First-principles data

crystal & symmetry & system & theory & result & experimental value \\
\hline
Ga$_{7}$Ti$_{8}$IrO$_{28}$ & P1, triclinic & - & DFT-HSE06 & theoretical energy band gap 3.25 eV & - \\
Rh$_{3}$Sn$_{2}$B & P6/mmm, hexagonal & (0001) facet & DFT-PBEsol & work function Φ 4.60 eV & - \\
GdYGa$_{18}$B$_{4}$N$_{24}$ & P1, triclinic & - & DFT-r2SCAN & ΔH$_{f}$ -0.65 eV atom⁻¹ & - \\
strontium orthotellurate & P-1, triclinic & - & DFT-HSE06 & average volume per atom 14.4 Å³ per atom & volume = 14.36 Å³/atom (296 K, diffraction) \\
Hg3TeS2 & Cc & - & r2SCAN+rVV10 & modulus of elasticity in shear 13 GPa; elastic modulus 36 GPa & - \\
PbNb$_{2}$S$_{4}$ & R-3m, rhombohedral & - & r2SCAN+rVV10 & theoretical energy band gap 0.00 eV & - \\
LaThC2 & R-3m & (02-21) surface & r2SCAN+rVV10 & surface formation energy 0.61 J m⁻² & - \\
NaNi$_{34}$Zn$_{23}$GaGe$_{5}$ & Amm2, orthorhombic & - & DFT-r2SCAN & ΔH$_{f}$ -0.20 eV atom⁻¹ & - \\
α-sodium disilicate & - & - & DFT-r2SCAN & equilibrium morphology flatness 2.52; fractional area of the dominant set of symmetry-equivalent faces on the Wulff polyhedron 58 %; weighted surface energy of the Wulff shape 0.76 J m⁻²; ΔE$_{f}$ (5 nm particle) -2.622 eV atom⁻¹ & - \\
nickel monophosphide & Pbca, orthorhombic & (0 0 1) facet, slab: large & DFT-r2SCAN & H adsorption energy (r2SCAN) -0.29 eV; S adsorption energy (r2SCAN) -0.23 eV; difference in adsorption energies (H minus S) at the r²SCAN level -0.06 eV & - \\
Co$_{2}$NbAl & P6$_{3}$/mmc, hexagonal & - & DFT-r2SCAN & ρ 7.23 g/cm³; energy relative to competing phases 165 meV atom⁻¹; crystal binding energy relative to isolated atoms 5.16 eV atom⁻¹; DOS at E$_{F}$ 0.11 per eV per atom & - \\
Ni$_{2}$VSn & Cmcm, orthorhombic & - & DFT-r2SCAN & ΔH$_{f}$ -0.05 eV atom⁻¹ & - \\